compound; symmetry; case; theory; result; expt.
Hf₃Ta₃BC₅; Cm; Ti_Ta center (next to 1 B and 5 C), 11.1% Ti; PBEsol; "a 13.96 angstrom; unit-cell parameter b 3.202 angstrom; unit cell dimension c 6.424 angstrom; ⟨d⟩ from the doped site to its 6 NNs 2.233 angstrom; volume change per atom -0.347 %"; -
tetragonal ZnF₂; -; -; PBEsol; "a 4.721 angstrom; unit cell dimension c 3.139 angstrom; mass per unit volume 4.908 g/cm^3; average nearest-neighbor distance 2.028 angstrom; average distance between Zn and its 6 nearest neighbours 2.039 angstrom"; a = 4.703, c = 3.134 Å (296 K), density 4.84 g/cm³ (tetragonal)
HfZr2Se6; P-3m1; Bi substituting for Zr, 1 in 8; PBE+D3(BJ); "a 3.770 angstrom; unit cell dimension c 17.98 angstrom; ⟨d⟩ from the doped site to its 6 NNs 2.834 angstrom; volume change per atom 1.040 %"; -
cubic CsHgCl3; Pm-3m; -; PBE; "a 5.402 angstrom; mass per unit volume 4.634 g/cm^3; average nearest-neighbor distance 2.925 angstrom; average distance between Hg and its 6 nearest neighbours 2.701 angstrom"; a = 5.45 Å (E2_1 (perovskite type))
Sc3In2N5; C2/m; Zn substituting for In, 1 in 6; PBEsol; "a 10.60 angstrom; unit-cell parameter b 3.193 angstrom; unit cell dimension c 7.788 angstrom; ⟨d⟩ from the doped site to its 6 NNs 2.291 angstrom; volume change per atom -1.229 %"; -
ordered Cd₀.₅Hg₀.₅S₀.₅Se₀.₅; P3m1; P_Se center, 1 in 9; PBEsol; "a 4.213 angstrom; unit cell dimension c 6.926 angstrom; ⟨d⟩ from the doped site to its 4 NNs 2.473 angstrom; volume change per atom -0.879 %"; -
Cu2Sb; P4/nmm; Fe substituting for Cu (12-fold site), 1 in 16; PBEsol; "a 3.957 angstrom; unit cell dimension c 6.037 angstrom; ⟨d⟩ from the doped site to its 12 NNs 2.664 angstrom; volume change per atom -0.396 %"; -
WZ AlAs; -; -; LDA; "a 3.982 angstrom; unit cell dimension c 6.548 angstrom"; -
stishovite (SiO2); P42/mnm; Sn substituting for Si, 1 in 8; LDA; "a 4.248 angstrom; unit cell dimension c 2.739 angstrom; ⟨d⟩ from the doped site to its 6 NNs 1.972 angstrom; volume change per atom 6.727 %"; -
ordered In₀.₅Ga₀.₅Te; P-6m2; -; PBE+D3(BJ); "a 4.193 angstrom; unit cell dimension c 16.84 angstrom"; -
ordered AlP₀.₅As₀.₅; P3m1; Ge_Al center (site 3 of 6), 1 in 24; r²SCAN; "a 3.941 angstrom; unit cell dimension c 19.42 angstrom; ⟨d⟩ from the doped site to its 4 NNs 2.476 angstrom; volume change per atom 0.288 %"; -
ordered Mg₀.₂₅Zn₀.₇₅S; Pm; -; PBEsol; "a 6.279 angstrom; unit-cell parameter b 3.833 angstrom; unit cell dimension c 6.662 angstrom"; -